Compound & Space group & Case & Method & Calculated bandgap energy [eV] & expt. \\
\hline
tetragonal Ga2Co4VMg & P4/mmm, no. 123 & - & vdW-DF-cx & 0.0 & - \\
Al2MgO4 spinel & Fd-3m, no. 227 & -1.5% biaxial strain in the (110) plane & r2SCANh & 7.2 & - \\
hexagonal WS2 & P-6m2, no. 187 & at 0.5 GPa & LAK & 1.3 & WS2 (P-6m2): optical gap = 2.01 eV (film, 1 layer, A exciton absorption peak) \\
trigonal Re2W2S5Te3 & P3m1, no. 156 & +2% biaxial strain in the (0001) plane, other dimensions held & revTPSS & 0.0 & - \\
orthorhombic Co2NbZr2 & Immm, no. 71 & - & BEEF-vdW & 0.0 & - \\
rock-salt LaN & Fm-3m & - & HSE06 & 0.7 & - \\
monoclinic PuK2Cl6 & C2/m, no. 12 & - & HSE12 & 3.9 & - \\
C6H5NO3 & P21/m & at 4 GPa & rev-vdW-DF2 & 2.4 & - \\
tetragonal Al9NiRu2Ta4 & P4mm, no. 99 & -3% biaxial strain in the (001) plane & r²SCAN & 0.0 & - \\
monoclinic WBi2O6 & C2/m, no. 12 & -3% uniaxial strain along [010] & HSE06 & 3.1 & - \\
rhombohedral BiBaSeS & R3m, no. 160 & - & HSE06 & 0.0 & - \\
trigonal Mo3NbSe7Te & P3m1, no. 156 & +2% biaxial strain in the (0001) plane & GFN1-xTB (tight binding) & 0.0 & - \\
trigonal Co6RhAg3 & P3m1, no. 156 & - & HSE06 & 0.0 & - \\
tetragonal Sn2PbSrO6 & I-42m, no. 121 & - & DD-r2SCANH & 3.7 & - \\
trigonal Al4In2As5Sb & P3m1, no. 156 & +1% biaxial strain in the (0001) plane, other dimensions held & r2SCAN0 & 2.0 & - \\
V2CrFe & Fm-3m & - & r2SCAN+rVV10 & 0.0 & - \\